Task: estimate the r²SCAN result for titanium mononitride in No. 221.
Answer: largest atomic moment 0.35 μB, magnetisation 0.15 T, size of the spin polarisation at Fermi level 23 % and lead of parallel spins over the best other order 19 meV per magnetic atom

Q: What does r2SCAN+U give for K2CrO3 in Cmcm?
A: The largest atomic moment is 1.41 μB, the magnetisation is 0.00 T and the lead of parallel spins over the best other order is -92 meV per magnetic atom.

Task: estimate the r²SCAN result for K2MnS2 in No. 132.
Answer: largest atomic moment 4.06 μB, magnetisation 0.00 T and lead of parallel spins over the best other order -186 meV per magnetic atom
When K2MnS2 (orthorhombic K2MnS2 type, Ibam) is measured, the ordered moment is 2.279 μB (single crystal, for Mn, 4 K, single-crystal neutron diffraction).

Q: What does r²SCAN give for MnCoSb in No. 225?
A: The largest atomic moment is 3.91 μB, the magnetisation is 0.86 T, the size of the spin polarisation at Fermi level is 38 % and the lead of parallel spins over the best other order is -6 meV per magnetic atom.
As measured, it has a saturation moment per atom of 1.333 μB (magnetization).